DFT results

Q: What does DFT-r2SCAN give for ZrCoP (Pnma)?
A: The average volume per atom is 13.8 Å³/atom.

Task: estimate the DFT-r2SCAN result for Pr$_{2}$FeCoSi$_{6}$ (Amm2).
Answer: average volume per atom 16.5 Å³/atom

Q: What does DFT-r2SCAN give for Os$_{3}$IrB$_{4}$ (P$\bar{6}$m2)?
A: The average volume per atom is 10.4 Å³/atom.

Task: estimate the r2SCAN+rVV10 result for CsCuCl$_{2}$ (R$\bar{3}$m) (non-spin-polarized).
Answer: average volume per atom 30.8 Å³/atom

Q: What does DFT-r2SCAN give for Ba2PdBi (Fm-3m)?
A: The average volume per atom is 35.0 Å³/atom.

Q: What does DFT-r2SCAN give for PbAl$_{2}$O$_{4}$ (Ama2)?
A: The average volume per atom is 14.1 Å³/atom.
When it is measured, the volume is 14.14 Å³/atom (diffraction).

Q: What does DFT-r2SCAN give for CoBe$_{3}$Al$_{2}$ (P6$_{3}$/mmc)?
A: The average volume per atom is 10.3 Å³/atom.

Q: What does DFT-r2SCAN give for Ir$_{3}$S$_{8}$ (R$\bar{3}$)?
A: The average volume per atom is 16.7 Å³/atom.

Task: estimate the DFT-r2SCAN result for ordered Mg$_{0.5}$Zn$_{0.5}$O (I4$_{1}$/amd).
Answer: average volume per atom 9.5 Å³/atom

Task: estimate the DFT-r2SCAN result for SrErAl4 (P6/mmm).
Answer: average volume per atom 23.6 Å³/atom

Q: What does DFT-r2SCAN give for AcPt$_{2}$Ge$_{2}$ (I4/mmm)?
A: The average volume per atom is 20.7 Å³/atom.

Q: What does DFT-r2SCAN give for CsCaHfF$_{7}$ (Cmcm)?
A: The average volume per atom is 16.8 Å³/atom.